With SCAN, we obtain for rhombohedral Ta₄SnCa₃O₁₄ (space group R-3m, no. 166) a hole effective mass m_h* harmonically averaged over directions of 2.640 m₀.

With DFT-PBE, we obtain for the rutile VO₂ (100) surface (space group P4₂/mnm, no. 136) (film thickness 11.5 Å) a surface energy σ of 0.44 J m-2.

With DFT (LDA), we obtain for Ti-site W (WTi) (next to 1 C and 5 N) in tetragonal Ti₅C₂N₃ (space group I4/mmm, no. 139) (20% W-doped) an average DOS within approximately ±0.4 eV of the Fermi level of 0.413 states/eV per atom.

With DFT-PBEsol, we obtain for O-site P (PO) in tetragonal HfZn₂O₄ (space group I4₁/amd, no. 141) (1/16 substitution) a length of lattice vector a of 6.182 Å, an average of the 4 shortest interatomic distances from the doping site of 2.458 Å and a change in cell volume per atom of 3.266 %.

Calculations on Al-site Mg (MgAl) in rhombohedral ordered Ga₀.₅Al₀.₅N (space group R3m, no. 160) (1/7 substitution) with DFT-PBE (remark: doubtful: the moment doesn't fit the electron count, so bands are partly filled on this k-mesh) yield a total spin moment m_s of the cell of 0.766 μ_B and a max. atomic spin moment m_s of 0.048 μ_B.

Calculations on the neutral Ru vacancy (VRu) in rhombohedral CoRuSi₂Sb₂ (space group R3m, no. 160) (24-site supercell) with DFT-PBEsol yield an average DOS within approximately ±0.4 eV of the Fermi level of 0.449 states/eV per atom.

With PET-OMAD-S (machine-learned potential), we obtain for the orthorhombic AuK₃Ge₄ (100) surface (space group Pmmn, no. 59) (film thickness 6.6 Å) a surface energy σ of 0.28 J m-2.

With DFT (LDA), we obtain for O-site N (NO) in tetragonal CuO (space group P4₂/mmc, no. 131) (1/16 substitution) a length of lattice vector a of 2.856 Å, a lattice constant c of 5.050 Å, an average of the 4 shortest interatomic distances from the doping site of 1.871 Å and a change in cell volume per atom of -0.303 %.

Calculations on the monoclinic Zn₅HgTe₆ (010) surface (space group Cm, no. 8) (film thickness 13.0 Å) with HSE06@PBE yield a calculated minimum vertical band gap of 2.030 eV.

Calculations on a freestanding sheet of monoclinic CrPS₄ (space group C2/m, no. 12) (1L nanosheet) with PET-OMat-S (machine-learned potential) (remark: doubtful: it includes the strain energy of another functional's geometry) yield an enthalpy of formation of -0.46 eV per atom.

With DFT-PBE, we obtain for trigonal ordered Sn₀.₂₅Ge₀.₃₇₅Si₀.₃₇₅ (space group P3m1, no. 156) an average DOS within approximately ±0.4 eV of the Fermi level of 0.070 states/eV per atom.

With MACE-MPA-0 (machine-learned potential), we obtain for tetragonal CrMgO₄ (space group I4₁/amd, no. 141) a volume of 12.0 Å3/atom. In experiments on CrMgO4 (Cmcm), the volume is 11.78 Å³/atom (diffraction).

Calculations on the monoclinic MnVSi₄ (100) surface (space group C2/m, no. 12) (film thickness 15.1 Å) with DFT-PBEsol (remark: doubtful) yield an average nearest-neighbor distance of 2.438 Å, a geometric slab thickness excluding atomic radii of 13.92 Å and a minimum nearest-neighbour distance of 2.330 Å.

Calculations on monoclinic In₂Cu₃ScO₆ (space group C2/m, no. 12) with PBE+U yield a calculated minimum vertical band gap of 1.264 eV.

With DFT-PBE, we obtain for the Ruddlesden-Popper SnBa₂O₄ (001) surface (film thickness 6.6 Å) an electron affinity (EA) of 0.71 eV.

Calculations on the orthorhombic In₃P₂As (010) surface (space group Imm2, no. 44) (film thickness 6.3 Å) with DFT-r2SCAN yield an ionisation energy of 5.23 eV.

Calculations on orthorhombic Hf₂ZrSr₃O₉ (space group Cmmm, no. 65) with PW91 yield an electron band mass of 0.49 m₀.

With DFT-PBEsol, we obtain for the (11-20) surface of Y2ScAlO6 (space group R-3) (8.2 Å film) a calculated minimum vertical band gap of 3.754 eV.

Calculations on the (0001) surface of rhombohedral Bi (space group R-3m) (15.3 Å film) with DFT-PBE yield a workfunction of 4.08 eV. Measurements on Bi (rhombohedral, R-3m) find a work function of 4.34 eV.

Calculations on the (010) surface of Pt3Ge (space group C2/m) (3.9 Å film) with PET-MAD-S 1.6 (machine-learned potential) yield a surface energy σ of 1.78 J m-2.

With EAM (force field), we obtain for Pt2NiCu9 (space group P4/mmm) a bulk elastic modulus of 152 GPa.

With DFT-PBEsol, we obtain for tetragonal Ni₂Co₂FeAl₃ (space group I4mm, no. 107) an enthalpy of formation of -0.48 eV per atom.

With DFT-r2SCAN, we obtain for the (100) surface of ThMn2Ge2 (space group I4/mmm) (8.0 Å film) (remark: doubtful: it includes the strain energy of another functional's geometry) a surface energy σ of 1.58 J m-2.

With DFT (LDA), we obtain for rhombohedral VScC₂ (space group R-3m, no. 166) an average DOS within approximately ±0.4 eV of the Fermi level of 0.265 states/eV per atom.